Computed values

HSEsol gives monoclinic Pb3Zr2TiO9 (Pm, No. 6) ((001) plane strained biaxially by +2%) a calculated Eg^dir of 4.019 eV.
revPBE predicts that Pb3HgMgTe5 (R3m) (remark: doubtful: the gap is so narrow that the bands may be crossed or inverted) has a calculated Eg^dir of 0.830 eV.
PBEsol+D3(BJ) predicts that rhombohedral Na4PbCTe (R3m, No. 160) has a calculated Eg^dir of 0.993 eV.
HSEsol gives a sheet of HfSnSSe3 (remark: doubtful: the step to a band edge, which was taken from another method's bands, may not hold here) a calculated Eg^dir of 1.150 eV.
GGA-PBE gives tetragonal ordered BaZr0.5Ti0.5O3 (P4/mmm, No. 123) (P = 16 GPa) a calculated Eg^dir of 2.549 eV.
HSE06@PBE gives tetragonal ordered Cs0.5Rb0.5SnCl3 (P4/mmm, No. 123) a calculated Eg^dir of 1.497 eV.
PBE0 gives hexagonal CaAuAs (P63/mmc, No. 194) a calculated Eg^dir of 0.493 eV.
HSE06 hybrid DFT predicts that monoclinic TiMoN2O2 (C2/m, No. 12) ((010) plane strained biaxially by +1%) has a calculated Eg^dir of 2.639 eV.
GGA-PBEsol predicts that an isolated sheet of ordered AlTe0.25Se0.25S0.5 has a calculated Eg^dir of 1.336 eV.
LDA (VWN) predicts that trigonal ordered WS1.5Se0.5 (P3m1, No. 156) ((0001) plane strained biaxially by +1%) has a calculated Eg^dir of 1.297 eV.
HSE06@PBE gives rhombohedral Si5P6O25 (R-3, No. 148) ((0001) plane strained biaxially by +2.4%) a calculated Eg^dir of 7.382 eV.
GGA-PBEsol predicts that orthorhombic ordered Sc0.8In0.2N (Immm, No. 71) ((001) plane strained biaxially by +1.5%) has a calculated Eg^dir of 0.797 eV.
r2SCAN+SOC predicts that NaPSSe (R3m) has a calculated Eg^dir of 1.352 eV.
rSCAN gives rhombohedral InAlO3 (R3m, No. 160) a calculated Eg^dir of 1.852 eV.
GW (G₀W₀@LDA) gives monoclinic ordered K0.5Na0.5HS (Pm, No. 6) ((001) plane strained biaxially by -1.5%) a calculated Eg^dir of 4.951 eV.
GGA-PBEsol gives tetragonal ordered Hf0.5Ti0.5O2 (I41/a, No. 88) a calculated Eg^dir of 3.342 eV.
PBE+D3(BJ) predicts that trigonal Se (P3221) (+2.25% shear strain between [1-100] and [0001]) has a calculated Eg^dir of 0.433 eV. In the lab, unstrained Se (P3221) shows a smallest direct gap of 1.95 eV (at an unstated temperature).
TPSS predicts that M'-YTaO4 (P2/c, No. 13) ((100) plane strained biaxially by -0.5%) has a calculated Eg^dir of 4.533 eV. Experimentally, unstrained YTaO4 (C2/c) has a band gap of 5.0 eV (transmittance).
SCAN predicts that Ga2AlPAs2 (Cm) (-1% biaxial strain in the (001) plane) has a calculated Eg^dir of 1.798 eV.
SCAN gives Ge2Si3C5 (P3m1) (-1.5% biaxial strain in the (0001) plane) a calculated Eg^dir of 3.608 eV.
HSEsol gives tetragonal Pb2SnTiO6 (P4mm, No. 99) ((001) plane strained biaxially by +1%) a calculated Eg^dir of 3.445 eV.
r2SCAN meta-GGA gives 4H-GaSe (ε_[11-20] = +0.5%, uniaxial) a calculated Eg^dir of 1.378 eV. Experiment gives GaSe (P63mc) a band gap of 3.5 eV (film, 1 layer, 77 K, scanning tunnelling spectroscopy).
PBE0@PBE gives trigonal ordered In0.5Ga0.5P0.5As0.5 (P3m1, No. 156) ((11-20) plane strained biaxially by +1%) a calculated Eg^dir of 1.597 eV.
PBE0 predicts that tetragonal ordered CeSn0.5Si0.5O4 (I-4m2, No. 119) ((110) plane strained biaxially by -1%) has a calculated Eg^dir of 3.735 eV.
r2SCAN meta-GGA gives GaAlB2N4 (P3m1) a calculated Eg^dir of 4.294 eV.
HSE06@PBE predicts that hexagonal Na2SO (P-6m2, No. 187) (P = 5 GPa) has a calculated Eg^dir of 2.319 eV.
GW (G₀W₀@PBE) predicts that AlN (Fm-3m) (+2% biaxial strain in the (111) plane) has a calculated Eg^dir of 6.356 eV. When AlN (F-43m) is measured, the smallest direct gap is 5.93 eV (film, spectroscopic ellipsometry).
r2SCAN meta-GGA predicts that an isolated sheet of HfSnSeS3 has a calculated Eg^dir of 0.533 eV.
HSE06@PBE predicts that wurtzite BP (P63mc, No. 186) ((0001) plane strained biaxially by +1%) has a calculated Eg^dir of 3.532 eV. In experiments on BP (F-43m), the smallest direct gap is 4.25 eV (film, photo- and electroreflectance).
GGA-PBE predicts that trigonal Zn6SSe3Te2 (P3m1, No. 156) (P = 1.5 GPa) has a calculated Eg^dir of 0.389 eV.
GGA-PBEsol gives monoclinic BaGa2As2 (P21/c, No. 14) ((010) plane strained biaxially by -4.5%) a calculated Eg^dir of 1.218 eV.
PBE0@PBE gives LiF a calculated Eg^dir of 12.48 eV. In experiments on LiF (Fm-3m), the band gap is 13.6 eV (direct, at zone centre).